Simulation summary

Crystal & Space group & Case & Functional & Result & measured \\
\hline
MgNb₂O₆ (magnesium metaniobate) & C2/m & - & HSE06 & calculated electronic band gap 5.61 eV & MgNb2O6 (Pbcn): optical gap 4.2 eV (single crystal, 15 K, optical absorption edge) \\
Rb₆Au₄BrCl & I4/mmm & - & PBEsol & ΔH_f -0.69 eV per atom & - \\
FeSeS & Pmn2₁ & [010], [001] shear strain component = +0.75% & RS-DDH & calculated electronic band gap 1.19 eV & - \\
Pt₂Te₂ClF₃ & P1 & - & r2SCAN+rVV10 & atomic volume 20.2 Å^3/atom & - \\
CaMnBr₄Cl₂ & C2 & - & DD-r2SCANH & largest local spin magnetic moment μ_spin 3.530 Bohr magnetons & - \\
CuZnSn₂O₆ & R3 & - & AM05 & net spin moment 0.10 μB/atom & - \\
B2PAs & P-4m2 & -1.2% uniaxial strain along [100] & DSH & calculated smallest direct gap 1.932 eV & - \\
CsBC & P-6m2 & - & PET-OMAD-S (machine-learned potential) & bulk modulus K 121 GPa & - \\